DFT results

| formula | space group | case | expt. | theory | remark | result |
|---|---|---|---|---|---|---|
| ZrC (100)/1L-PbI2 | - | - | - | r2SCAN+rVV10 | - | rigid work of separation 0.312 J/m^2; out-of-plane spacing between the 2D layer and the electrode 3.38 Å; work function Φ of the contact 3.94 eV; E_vac(with sheet) − E_vac(without sheet) -0.154 eV |
| HgCdTe2 (100) [zincblende (110)] with a Cu3NbS4 (110) overlayer | - | - | - | r2SCAN+rVV10 with HSE06 band edges | - | valence band offset (Cu3NbS4 relative to HgCdTe2) -0.489 eV; conduction band offset (Cu3NbS4 relative to HgCdTe2) 1.66 eV |
| NbN | I4_1md | - | - | r2SCAN meta-GGA | - | magnetic moment per atom 0.00 μB per atom |
| TiRe (100)/MgO (100), lattice match 2 | - | - | - | r2SCAN+rVV10 | - | shortest nearest-neighbour distance across the interface 2.23 Å; potential step due to the interface dipole 2.39 eV |
| Bi2Ca4O9 | P-3c1 | partner: Ag(111) | - | r2SCAN+rVV10 | - | adhesion energy per unit area on Ag(111) calculated with r2SCAN+rVV10 1.62 J/m^2; W_ad/W_coh with Ag(111) (r²SCAN+rVV10) 0.69; interface energy with Ag(111) (r2SCAN+rVV10) 0.59 J/m^2 |
| Pt (100)/1L-MoTe2 | - | - | - | r2SCAN+rVV10 | - | rigid work of separation 1.69 J/m^2; out-of-plane spacing between the 2D layer and the electrode 2.38 Å; work function Φ of the contact 5.81 eV; E_vac(with sheet) − E_vac(without sheet) -1.39 eV |
| Y (0001)/1L-MoSSe (S side down) | - | - | - | r2SCAN+rVV10 | the sheet didn't stay whole | rigid work of separation 2.19 J/m^2; out-of-plane spacing between the 2D layer and the electrode 2.21 Å; work function Φ of the contact 3.33 eV; E_vac(with sheet) − E_vac(without sheet) 0.867 eV |
| Ni3W2P | P6_3/mmc | - | - | r2SCAN meta-GGA | - | ρ 13.46 g/cm3; cohesive energy 5.79 eV atom⁻¹; N(E_F) 0.48 per eV per atom |
| WC (10-10)/PdCoO2 (01-15) | - | - | - | r2SCAN+rVV10 | - | interface separation energy 3.47 J/m^2; shortest nearest-neighbour distance across the interface 1.45 Å; contact potential difference Φ(WC) − Φ(PdCoO2) 1.21 eV |
| V(110) on KMgF3(110) (cubic perovskite structure) | - | - | - | r2SCAN+rVV10 | this method failed a lab check: a work of adhesion's change between two substrates | work of interfacial separation per unit area 1.02 J/m^2; min(W_sep, 2γ_metal) 1.02 J/m^2; wetting angle θ 131 degrees |
| Cu3Sn (021)/GdInO3 (11-20) interface | - | - | - | r2SCAN+rVV10 with HSE06 band edges | this method failed a lab check: a barrier's change between two metals on one substrate; 4f levels left out | Schottky barrier height for electrons 0.208 eV; Schottky barrier height for holes 3.33 eV |
| bilayer with MoSTe on top of WSe2 | - | - | - | HSE06 with r2SCAN's spin-orbit shift | - | calculated E_g(WSe2) 1.72 eV; calculated E_g(MoSTe) 1.49 eV |
| Fm-3m CaF2(111) on Fm-3m AgCl(100), fit 2 | - | - | - | r2SCAN+rVV10 with HSE06 band edges | - | valence band offset (CaF2 relative to AgCl) -3.74 eV; conduction band offset (CaF2 relative to AgCl) 3.40 eV |
| NaCl (100)/Sc2O3 (110) | - | - | - | r2SCAN+rVV10 | - | interface separation energy 0.580 J/m^2; shortest nearest-neighbour distance across the interface 2.24 Å; potential step due to the interface dipole 0.286 eV |
| ZnF2 (100)/PtO2 (010), lattice match 3 | - | - | - | r2SCAN+rVV10 | - | interface separation energy 2.61 J/m^2; shortest nearest-neighbour distance across the interface 1.92 Å; potential step due to the interface dipole -0.554 eV |
| GaP (110) with a MgTiO3 (01-12) overlayer | - | - | - | r2SCAN+rVV10 with HSE06 band edges | - | valence band offset (MgTiO3 relative to GaP) -2.90 eV; conduction band offset (MgTiO3 relative to GaP) 0.151 eV |
| TiB2 (10-12)/Ca4Al6O13 (100) | - | - | - | r2SCAN+rVV10 | this method failed a lab check: work of separation | interface separation energy 1.89 J/m^2 |
| Al (100)/Mg2PN3 (100) interface | - | - | - | r2SCAN+rVV10 with HSE06 band edges | this method failed a lab check: a barrier's change between two metals on one substrate | Schottky barrier height for electrons 2.59 eV; Schottky barrier height for holes 2.56 eV |
| Fm-3m TiC(100) on Pmmn Cu3Ge(001) | - | - | - | r2SCAN+rVV10 | - | interface separation energy 2.09 J/m^2; shortest nearest-neighbour distance across the interface 1.94 Å; contact potential difference Φ(TiC) − Φ(Cu3Ge) 0.0163 eV |
| SrSnO3 (001) with a CsCl (110) overlayer | - | - | - | r2SCAN+rVV10 with HSE06 band edges | - | valence band offset (CsCl relative to SrSnO3) -0.789 eV; conduction band offset (CsCl relative to SrSnO3) 2.23 eV |
| BeO (10-10)/MgH2 (110), lattice match 3 | - | - | - | r2SCAN+rVV10 | - | interface separation energy 0.942 J/m^2; shortest nearest-neighbour distance across the interface 1.47 Å; potential step due to the interface dipole -0.659 eV |
| Ru (10-10)/LiF (100) interface | - | - | - | r2SCAN+rVV10 with HSE06 band edges | this method failed a lab check: a barrier's change between two metals on one substrate | Schottky barrier height for electrons 5.55 eV; Schottky barrier height for holes 6.30 eV |
| Os (0001) on top of MoC (10−10) | - | - | - | r2SCAN+rVV10 | - | work of interfacial separation per unit area 5.37 J/m^2; min(W_sep, 2γ_metal) 5.37 J/m^2; wetting angle θ 61.7 degrees; vertical distance across the interface 1.53 Å |
| Fm-3m CdF2(110) on P21/m ZrS3(001) | - | - | - | r2SCAN+rVV10 with HSE06 band edges | - | valence band offset (CdF2 relative to ZrS3) -1.74 eV; conduction band offset (CdF2 relative to ZrS3) 1.51 eV |
| Pt (111)/CeO2 (111), lattice match 3 | - | - | - | r2SCAN+rVV10 | this method failed a lab check: work of separation | interface separation energy 1.59 J/m^2 |
| Fm-3m ZrN(100) on F-43m ZnS(110) | - | - | - | r2SCAN+rVV10 | this method failed a lab check: work of separation | interface separation energy 0.944 J/m^2 |
| AlCo4Fe5 | P4/mmm | - | - | r2SCAN meta-GGA | - | magnetic moment per atom 2.11 μB per atom |
| V4Ta2O9 | P-3c1 | - | - | r2SCAN meta-GGA | - | maximum local magnetic moment 2.04 μ_B; net magnetization 0.00 T; E(lowest non-FM order) − E(FM) -258 meV per magnetic atom |
| kesterite-type SnZnCu2S4 | - | - | volume 20.02 Å³/atom (293 K, diffraction) | r2SCAN meta-GGA | - | volume 19.8 Å³ per atom |
| P63mc ZnO(10-10) on P43212 ZnP2(001) | - | - | - | r2SCAN+rVV10 with HSE06 band edges | - | valence band offset (ZnO relative to ZnP2) -1.69 eV; conduction band offset (ZnO relative to ZnP2) -1.29 eV |
| Ba2PbO4 (001)/Ba2SnO4 (001) | - | - | - | r2SCAN+rVV10 | - | interface separation energy 1.44 J/m^2; shortest nearest-neighbour distance across the interface 2.59 Å; potential step due to the interface dipole 0.108 eV |
| BaO (100) with a cubic ZnS (110) overlayer | - | - | - | r2SCAN+rVV10 with HSE06 band edges | - | valence band offset (ZnS relative to BaO) -0.747 eV; conduction band offset (ZnS relative to BaO) -0.570 eV |